Simulation summary

We ran hybrid DFT (HSE06) on Cs2KGaF6 (space group Fm-3m) and found that its computed direct gap Eg,dir is 8.168 eV.
We ran SevenNet-0 (machine-learned potential) on Nb2SrBaO6 (space group P4/mmm) and found that its V/N is 14.0 Å³/atom.
We ran DFT (LDA) on AlLiBr4 (space group Cmmm) and found that its enthalpy of formation is -1.52 eV atom⁻¹.
When Bi2Pb2Se5 (space group P-3m1) (ε_biax = -2% in the (0001) plane) is calculated with rev-vdW-DF2, the V/N is 28.5 Å³/atom.
We ran DFT (LDA) on NiCo4Rh (space group P3m1) (P = 6 GPa) and found that its computed Eg is 0.00 eV.
Experiment gives BaSnO3 (Pm-3m) a smallest direct gap of 3.57 eV (cubic perovskite, single crystal, 300 K, STEM-EELS). We ran DFT-PBEsol on cubic BaSnO3 (space group Pm-3m) and found that its computed direct gap Eg,dir is 1.311 eV.
When Cu5Ag2Mn3 (space group P4/mmm) is calculated with DFT-PBEsol, the density of states within about 0.2 eV of the Fermi energy is 0.598 states/eV per atom, the spin polarization P close to the Fermi level is -53.73 % and the maximum site-projected spin moment is 3.414 μ_B.
When NiCoSi4 (space group P4/mmm) (ε_biax = -3% in the (001) plane) is calculated with GFN1-xTB (tight binding), the lowest ω_opt(Γ) (< 0 if imaginary) is 73.54 cm^-1.
When ordered AlP0.25As0.75 (space group Cm) is calculated with HSE06+D3(BJ), the computed Eg is 2.14 eV.
When ordered GaTe0.5S0.5 (space group R-3m) is calculated with PET-OMat-S (machine-learned potential), the V/N is 22.3 Å³/atom.
We ran DFT (r2SCAN) on ordered Ge0.5Si0.5O2 (space group I-4) (ε_biax = -1.2% in the (110) plane) and found that its V/N is 15.1 Å³/atom.
We ran DFT-PBE on PbLu3S4 (space group Pm-3m) and found that its V/N is 21.4 Å³/atom.
When AgCu2Pb (space group F-43m) is calculated with DFT (LDA), the density of states within about 0.2 eV of the Fermi energy is 0.210 states/eV per atom and the average Fermi velocity is 11.58 10⁵ m/s.
When a nanosheet of MoTaSe4 (in-plane strain: -2.4%, biaxial) is calculated with SevenNet-l3i5 (machine-learned potential), the energy difference ΔE with respect to the unstrained lattice is 15.02 meV per atom and the average in-plane stress (tensile positive) is -3.078 N/m.
When Lu2YLaO6 (space group P-3m1) is calculated with DFT-PBEsol, the conduction-band effective mass is 0.44 m_e.
We ran DFT-PBEsol on Co9Rh2Ir (space group P-62m) (ε_biax = +2.25% in the (0001) plane) (remark: doubtful: the average over energy may be far from the value at the Fermi level itself, and can even change the other way) and found that its density of states within about 0.4 eV of the Fermi energy is 1.184 states/eV per atom.
We ran DFT (r2SCAN) on SnPbSSe (space group Pmm2) (shear strain of +3% between the [010] and [100] directions) and found that its energy difference ΔE with respect to the unstrained lattice is 1.263 meV per atom and its shear stress is 0.489 GPa.
We ran MACE-MPA-0 (machine-learned potential) on ordered In0.5Ga0.5As (space group P3m1) and found that its V/N is 26.8 Å³/atom.
When CdHg3Zn2Se6 (space group P3m1) is calculated with Stillinger-Weber (force field), the elastic stiffness coefficient c44 is 18.06 GPa, the νH is 0.323, the longitudinal sound velocity vl (polycrystalline) is 3.532 km s⁻¹, the polycrystalline shear wave velocity is 1.807 km s⁻¹ and the Debye temperature derived from elastic moduli is 203.1 K.
When AlY3O6 (space group R-3) is calculated with HSE06@PBE, the computed direct gap Eg,dir is 6.340 eV.
When ordered LiCl0.5I0.5 (space group P4mm) is calculated with rev-vdW-DF2, the computed direct gap Eg,dir is 4.442 eV.
We ran PET-OMAD-S (machine-learned potential) on MoW2TaN4 (space group P3m1) and found that its bulk modulus K is 266 GPa.
In the lab, SiO2 (P6222) shows a volume of 13.23 Å³/atom (diffraction). When high quartz (SiO2) is calculated with DFT-PBEsol, the V/N is 13.8 Å³/atom.
We ran DFT-PBEsol on NiIrRu2 (space group Pmm2) (uniaxial strain ε = +1% along [100]) and found that its unit cell dimension a is 2.711 Å, its lattice parameter b is 4.184 Å, its lattice constant c is 4.568 Å, its ρ_calc is 14.52 g/cm^3, its mean NN distance is 2.572 Å and its shortest bond length from Ir to its first coordination sphere is 2.559 Å.
We ran SevenNet-l3i5 (machine-learned potential) on NaSbO2 (space group R-3m) and found that its bulk modulus K is 71 GPa.
When GaCuS2 (space group P4/mmm) (uniaxially strained by +3% along [001], zero transverse strain) is calculated with DFT-PBEsol, the lowest ω_opt(Γ) (< 0 if imaginary) is 45.16 cm^-1.
When CuCsO (space group Cmcm) is calculated with GW (G0W0@PBE), the computed direct gap Eg,dir is 1.558 eV.
When Ag2CO3 (space group P63/mmc) is calculated with DFT-PBE, the conduction-band effective mass is 0.50 m_e.
When ordered In0.5Ga0.5N (space group P-4m2) (uniaxial strain ε = +4.5% along [001]) is calculated with DFT (r2SCAN), the energy difference ΔE with respect to the unstrained lattice is 11.42 meV per atom and the applied uniaxial stress (σ > 0 for tension) is 6.630 GPa.
When ordered Ge0.125Si0.875 (space group Pm) is calculated with DFT (r2SCAN), the V/N is 20.4 Å³/atom.
When TiPt2NiSi4 (space group Pm) is calculated with PET-OMat-S (machine-learned potential), the V/N is 14.7 Å³/atom.
Experiment gives Ga0.5Al1.5O3 (alloy, R-3c) a band gap of 7.88 eV (film, XPS energy-loss onset). We ran PW91 on ordered Ga0.5Al1.5O3 (space group R3) and found that its computed Eg is 4.89 eV.